{"formula": "TiTaMo₆", "sg": "Amm2, #38", "xc": "DFT (r2SCAN)", "volume per atom [Å^3/atom]": 15.8}
{"formula": "Na2AcYS4", "sg": "P2/m", "xc": "DFT (r2SCAN)", "remark": "doubtful", "mh* (harmonic average over directions) [m_e]": 1.405}
{"formula": "Mo₃HfCN₃", "sg": "P4mm, #99", "xc": "HISS", "mean density of states in a window of roughly ±0.2 eV centred on EF [states/eV per atom]": 0.458}
{"formula": "Fe5Ge", "sg": "P-3m1", "xc": "DFT-PBEsol", "calculated energy gap [eV]": 0.00}
{"formula": "WPt₂Co", "sg": "Cmmm, #65", "xc": "PBEsol+DMFT", "max. long-lived d moment (PM state) [μB]": 1.679, "largest instantaneous d-shell moment m_inst [μB]": 1.879}
{"formula": "ScGaN₂", "sg": "P2/m, #10", "case": "+1.2% biaxial strain in the (100) plane", "xc": "PET-OMAD-S (machine-learned potential)", "volume per atom [Å^3/atom]": 10.5}
{"formula": "SrIrCuZn", "sg": "R3m, #160", "xc": "hybrid DFT (HSE06)", "elastic stiffness constant C13 [GPa]": 21.18, "elastic stiffness constant C33 [GPa]": 97.07, "elastic stiffness constant C44 [GPa]": 13.75, "isotropic Poisson ratio (VRH)": 0.314, "aggregate compressional wave velocity VP [km/s]": 3.631, "transverse acoustic velocity vT in polycrystalline form [km/s]": 1.889}
{"formula": "Ni₃SeO₅", "sg": "R3, #146", "xc": "hybrid DFT (HSE06)", "remark": "doubtful: the run may have ended in a false, metastable or unconverged electronic or spin state", "largest on-site spin moment [μB]": 0.567}
{"formula": "InAl₃P₃As", "sg": "Pm, #6", "xc": "GW (G0W0 from HSE06)", "calculated energy gap [eV]": 2.40}
{"formula": "Zr₂InAl", "sg": "P4/mmm, #123", "case": "-1% biaxial strain in the (100) plane", "xc": "DFT (LDA)", "mean density of states in a window of roughly ±0.2 eV centred on EF [states/eV per atom]": 0.712, "average band velocity magnitude at EF [10⁵ m/s]": 3.906, "E_strain [meV/atom]": 2.278, "mean in-plane stress σ∥ (positive = tensile) [GPa]": -2.000}
{"formula": "Ba3SrLi3AgAs4", "sg": "Cm", "xc": "DFT (r2SCAN)", "incompressibility [GPa]": 42}
{"formula": "Cu₃C", "sg": "R-3c, #167", "xc": "r2SCAN+rVV10", "calculated energy gap [eV]": 0.00}
{"formula": "Fe₆InSi", "sg": "P4/mmm, #123", "xc": "PET-OMat-S (machine-learned potential)", "lowest optical phonon frequency at Γ (imaginary shown as negative) [cm-1]": 83.82}
{"formula": "silver aluminum selenide", "sg": "P-4m2, #115", "case": "-1.2% biaxial strain in the (001) plane", "measured": "unstrained AgAlSe2 (I-42d): band gap = 2.55 eV", "xc": "PBEsol+D3(BJ)", "calculated energy gap [eV]": 0.80}
{"formula": "K₄ZnSb₂", "sg": "R-3m, #166", "case": "-1% biaxial strain in the (10-10) plane", "xc": "DD-RSH-CAM", "calculated direct gap Eg,dir [eV]": 2.034}
{"formula": "CdZnS₂", "sg": "R3m, #160", "xc": "DD-r2SCANH", "calculated direct gap Eg,dir [eV]": 2.918}
{"formula": "ScCo₃B", "sg": "Pm-3m, #221", "xc": "HISS", "remark": "doubtful; without LO-TO splitting", "highest phonon wavenumber at q = 0 (without LO–TO splitting) [cm-1]": 625}
{"formula": "half-Heusler TiPtGe", "case": "+1.5% biaxial strain in the (110) plane", "xc": "hybrid DFT (HSE06)", "calculated energy gap [eV]": 1.48}
{"formula": "TaCoRh", "sg": "C2/m, #12", "xc": "BEEF-vdW", "formation energy [eV/atom]": -0.33}
{"formula": "VFeF₆", "sg": "R-3, #148", "case": "-1% biaxial strain in the (0001) plane", "xc": "MS-PBEl", "net magnetic moment μ [μB per atom]": 0.38}
{"formula": "Ag2CdSiS4", "sg": "Pmn21", "case": "+1.6% biaxial strain in the (010) plane, other dimensions held", "xc": "PET-OMAD-S+D3(BJ) (machine-learned potential)", "lowest optical phonon frequency at Γ (imaginary shown as negative) [cm-1]": 38.10}
{"formula": "GaAl2N3", "sg": "P-3m1", "case": "at 6 GPa", "xc": "SevenNet-0 (machine-learned potential)", "volume per atom [Å^3/atom]": 8.5}
{"formula": "Cs₂SrMnI₂Br₄", "sg": "I4/mmm, #139", "xc": "hybrid DFT (HSE06)", "volume per atom [Å^3/atom]": 40.1}
{"formula": "HfZrMo₃Cr", "sg": "R3m, #160", "xc": "hybrid DFT (HSE06)", "mean density of states in a window of roughly ±0.4 eV centred on EF [states/eV per atom]": 0.456, "maximum phonon frequency at Γ (simulation cell) [cm-1]": 328.6, "ΔH_mix relative to Hf₂Mo₃Cr (R-3m) and Zr₂Mo₃Cr (R-3m) [meV/atom]": -0.838}